Simulation summary

Zr2TiRh3 (Immm) / DFT (r2SCAN) / volume: 17.0 Å3/atom
LiZn3GaS5 (P1) / r2SCAN+rVV10 / shear modulus μ: 30 GPa / Young's modulus (Y): 78 GPa
AgIn2AsTe2 (I-4m2) / PBE0 / heat of formation: -0.40 eV/atom
YCo12B6 (R-3m) / DFT (r2SCAN) / highest magnetic moment on any atom: 1.35 μB / saturation magnetic polarisation Js: 0.60 T / magnitude of the spin polarization at the Fermi level: 29 % / magnetic energy difference ΔE = E_other − EFM (lowest-energy other order): 5 meV per magnetic atom [experimental value: ordered moment 0.44 μB (for Co, mean over Co sites), saturation moment per atom 0.342 μB (SrNi12B6 type, 4.2 K)]
Cs2Ag2ZrSe4 (C222) / Boltzmann equation in r2SCAN+rVV10 / relative coherence contribution to the lattice thermal conductivity at 300 K (BTE, r2SCAN): 10.21 % / max-to-min anisotropy ratio of the phonon thermal conductivity at 300 K from r²SCAN BTE calculations: 1.50 / lowest principal lattice thermal conductivity at 300 K from the phonon Boltzmann equation with r2SCAN force constants: 0.54 W m-1 K-1 / r2SCAN BTE mode-averaged phonon linewidth normalized by frequency at 300 K: 3.99 % / r²SCAN+rVV10 κl,avg at T = 300 K: 0.696 W m-1 K-1
Dion–Jacobson RbSr2Nb3O10 / DFT (r2SCAN) / volume: 14.7 Å3/atom [experimental value: volume 14.48 Å³/atom (diffraction)]
Ag5Te4(110) slab (I4/m) / r2SCAN+rVV10 / surface energy: 0.31 J/m²
Ca4CdTl3 (I4/mmm) / DFT (r2SCAN) / ρ: 6.48 g/cm3 / decomposition energy (negative if stable): 0 meV per atom / cohesive energy: 2.46 eV/atom / D(EF): 0.47 per eV per atom